{"compound": "galena (PbS)", "space_group": "Fm-3m", "method": "DFT-LDA", "B_0 [GPa]": 65, "experiment": "bulk modulus = 52.9 GPa"}
{"compound": "Ba3ZrSn2O9", "space_group": "P-3m1", "method": "r²SCAN", "B_0 [GPa]": 161}